HSE06@PBE predicts that a freestanding sheet of ordered MoS<sub>1.5</sub>Se<sub>0.5</sub> (uniaxial strain of -1.5% parallel to the shortest primitive vector) (remark: doubtful) has a CBM depth below vacuum of 3.47 eV.
r2SCAN predicts that Ta<sub>3</sub>Si<sub>5</sub> (P4/mmm, #123) (constrained to the Ta<sub>3</sub>Ge<sub>5</sub> lattice) has an average nearest-neighbor distance ⟨d<sub>NN</sub>⟩ of 2.813 Å and a mean Si-site bond distance (CN = 12) of 2.887 Å.
PBEsol gives Mo2NbN3 (P-6) (+1.5% uniaxial strain along [0001]) a DOS within ~0.2 eV of E<sub>F</sub> of 0.780 states/eV per atom, an energy relative to the unstrained structure of 3.136 meV per atom and a uniaxial normal stress (compression negative) of 6.594 GPa.
PBE gives MgMnZnN<sub>3</sub> (Cc, #9) (+1.2% (100) biaxial strain) an a of 9.612 Å, a b-axis lattice constant of 5.688 Å, a length of lattice vector c of 5.243 Å, a theoretical density of 4.325 g/cc, an average nearest-neighbor distance ⟨d<sub>NN</sub>⟩ of 1.869 Å and a minimum distance from Mg to its nearest neighbors of 2.086 Å.
PBEsol gives ordered In0.5Ga0.5AlO3 (Cm) (biaxially strained by -1.5% in the (010) plane) a CBM effective mass of 0.30 m_0.
PBE predicts that Li<sub>2</sub>Hf<sub>2</sub>O<sub>5</sub> (P4/mmm, #123) has a formation enthalpy of -2.71 eV atom⁻¹.
PBEsol predicts that low-temperature monoclinic BiPO<sub>4</sub> has an atomic volume of 12.3 A^3/atom. In experiments on BiPO4 (P21/m), the volume is 13.44 Å³/atom (diffraction).
PBE predicts that ordered MgS<sub>0.5</sub>Se<sub>0.5</sub> (R3m, #160) has an atomic volume of 24.9 A^3/atom.